First-principles data

r2SCAN run on Sr5Cu12MnSi6Se24(010) [C2] finished: surface energy = 0.22 J/m²
r2SCAN run on TaIr8 [I4/mmm] finished: density = 21.84 g/cm³, energy above competing phases = 57 meV/atom, cohesive energy = 7.49 eV/atom, states at Fermi level = 0.75 per eV per atom
r2SCAN run on ZrNbGaGe3 [C2], (110) surface finished: surface energy = 1.39 J/m²
r2SCAN run on LaAu3O6 [P21/m] finished: shear modulus = 37 GPa, Young's modulus = 96 GPa
an optimally tuned hybrid with spin-orbit coupling run on CuMg(SO4)F [P-1] finished: calculated band gap = 6.30 eV
r2SCAN run on Mn2IrAu [P4/mmm] finished: density = 13.81 g/cm³, energy above competing phases = -12 meV/atom, cohesive energy = 4.66 eV/atom, states at Fermi level = 0.23 per eV per atom
r2SCAN run on Na6SiO4(O2)2 [P21/m] (remark: the magnetic order is undecided) finished: net magnetic moment = 0.13 μB per atom
LAK run on KYO2 [R-3m] finished: volume = 16.3 Å³ per atom
r2SCAN run on Sr3PtHf2O9 [P21/c] finished: net magnetic moment = 0.00 μB per atom
the study of adsorption in HSE06 (starting from r²SCAN's structures) run on Mg3WN4(100) [I-43m], slab: large finished: adsorption energy of H by HSE06 = 0.06 eV
r²SCAN+rVV10 run on KY2CuSe4 [Cmcm] finished: net magnetic moment = 0.00 μB per atom
r²SCAN+U run on FeOF [P2/m] finished: volume = 10.9 Å³ per atom
r2SCAN run on PdPt5 [Cmmm] finished: calculated band gap = 0.00 eV
r2SCAN run on Ca2MgHg3O6 [P63/mcm] finished: volume = 15.9 Å³ per atom
r2SCAN run on dichromium carbide (Cr2C) [Pnnm], (011) surface finished: surface energy = 2.41 J/m²
r²SCAN+rVV10 run on K5SnO3(001) [C2/m] finished: work function = 1.45 eV
r²SCAN+rVV10 run on B9C2N9 [P1] finished: net magnetic moment = 0.00 μB per atom
a hybrid's calculation of manganese's light (HSE06 ΔSCF on r²SCAN+U's structure, scaled to measurement) run on diopside (calcium magnesium metasilicate) finished: energy of Mn²⁺'s emission = 1.81 eV
HSE06 run on La3SbS6 [P63] finished: calculated least direct gap = 2.77 eV, calculated band gap with spin-orbit coupling = 2.60 eV
r2SCAN run on ScGe4(010) [Cmcm] finished: work function = 4.53 eV
r²SCAN+rVV10 run on Rb3(SH)2(SeH) [P21/c] finished: net magnetic moment = 0.00 μB per atom
HSE06 run on Ag4In4(TeO4)(SO4)7 [Cm] finished: net magnetic moment = 0.00 μB per atom
r2SCAN run on Ta2C [R-3m] finished: density = 14.87 g/cm³, energy above competing phases = 170 meV/atom, cohesive energy = 8.37 eV/atom, states at Fermi level = 0.60 per eV per atom [experiment: Ta2C (P-3m1): density 15.1 g/cm³ (298 K); Ta2C (hexagonal): cohesive energy 8.58 eV per atom (atomization energy from thermochemical data at 298 K)]
r2SCAN run on TlNbO4 [P2/c], neutral oxygen vacancy (V_O) finished: change of the net moment by a vacancy = 0.00 μB
r²SCAN+rVV10 run on CaSnGe [Cmcm] finished: density = 4.98 g/cm³, energy above competing phases = 119 meV/atom, cohesive energy = 3.70 eV/atom, states at Fermi level = 0.48 per eV per atom
HSE06 run on Cu2InAlSe3S [P1] finished: calculated band gap = 1.60 eV
r2SCAN run on NaGaSe2(110) [I4/mcm], another cut of the same face (remark: may be polar) finished: surface energy = 0.92 J/m²
r²SCAN+rVV10 run on sodium teflate (NaTeOF5) [P-1] finished: net magnetic moment = 0.00 μB per atom
r2SCAN run on type-I clathrate germanium [Pm-3n] finished: shear modulus = 43 GPa, Young's modulus = 106 GPa [experiment: Ge (Fd-3m): shear modulus 53 GPa, Young's modulus 131.6 GPa (isotropic aggregate from single-crystal data)]
PBEsol run on nickeline (NiAs) [P63/mmc] finished: bulk modulus = 155 GPa
r2SCAN run on ZrBi2 [I4/mcm] finished: volume = 26.7 Å³ per atom
r2SCAN run on Th4Ge3 [I-43d] finished: density = 10.06 g/cm³, cohesive energy = 5.82 eV/atom, states at Fermi level = 0.753 per eV per atom